{"formula": "bixbyite-type thulium(III) sulfide", "xc": "DFT (PBE)", "lattice constant a [Å]": 12.552, "measured": "a = 12.489 Å (diffraction)"}
{"formula": "scheelite-type BaMoO4", "sg": "I41/a", "xc": "r2SCAN meta-GGA", "cohesive energy [eV per atom]": 5.91}
{"formula": "Na2In2GeS6", "sg": "Cc, monoclinic", "case": "structure from r2SCAN with the rVV10 vdW correction", "xc": "DD-RSH-CAM with spin-orbit coupling", "calculated band gap [eV]": 4.27, "measured": "band gap = 3.17 eV (powder, 298 K, UV-vis diffuse reflectance)"}
{"formula": "Ba4Ru3O10", "sg": "Cmce, orthorhombic", "xc": "HSE06 hybrid DFT", "formation energy [eV per atom]": -1.99}
{"formula": "PbFeO(BO3)", "sg": "Pnma, orthorhombic", "xc": "PBE+D3", "remark": "D3 may have made this false", "volume [Å³ per atom]": 12.4, "measured": "volume = 12.39 Å³/atom (293 K, diffraction)"}
{"formula": "Li2MoO3(TeO3)", "sg": "P2_1/c, monoclinic", "xc": "r2SCANh", "calculated least direct gap [eV]": 4.25}
{"formula": "TlPbI3", "sg": "Cmcm", "xc": "HSEsol", "calculated least direct gap [eV]": 2.70, "measured": "optical gap = 2.17 eV (at an unstated temperature, by optical absorption, on a single crystal)"}
{"formula": "phenakite (beryllium silicate)", "xc": "r2SCAN+D4", "formation energy [eV per atom]": -3.06, "measured": "formation enthalpy = -2143.1 kJ/mol (phenakite, 298 K)"}
{"formula": "fayalite (iron orthosilicate)", "xc": "MS2", "volume [Å³ per atom]": 9.4, "measured": "volume = 10.91 Å³/atom (77 K, diffraction)"}
{"formula": "KInSe2", "sg": "C2/c, monoclinic", "xc": "optB86b-vdW", "volume [Å³ per atom]": 31.7, "measured": "volume = 31.17 Å³/atom (diffraction)"}
{"formula": "calcite-type VBO3", "sg": "R-3c", "xc": "DFT (PBEsol)", "volume [Å³ per atom]": 8.8, "measured": "volume = 8.64 Å³/atom (diffraction)"}
{"formula": "Fe4O5", "sg": "Cmcm, orthorhombic", "xc": "BLYP", "spin moment of Fe [μB]": 3.41, "spin moment of O [μB]": 0.16}
{"formula": "3C-SiC", "sg": "F-43m", "xc": "rev-vdW-DF2", "calculated band gap [eV]": 1.41, "measured": "band gap = 2.3 eV"}
{"formula": "α-sodium molybdate", "xc": "optB88-vdW", "formation energy [eV per atom]": -2.30, "measured": "formation enthalpy = -1466 kJ/mol (powder, 298.15 K, solution calorimetry in NaOH solution)"}
{"formula": "rock-salt lithium chloride", "case": "geometry optimized with r2SCAN", "xc": "AFQMC", "remark": "in a supercell of 8 atoms, carried to the infinite crystal by the RPA", "volume [Å³ per atom]": 16.4, "measured": "volume = 17.00 Å³/atom (diffraction)"}
{"formula": "cubic cadmium selenide", "sg": "F-43m, cubic", "xc": "BEEF-vdW", "bulk modulus [GPa]": 41, "measured": "CdSe (P63mc): bulk modulus = 53.2 GPa (ultrasonics)"}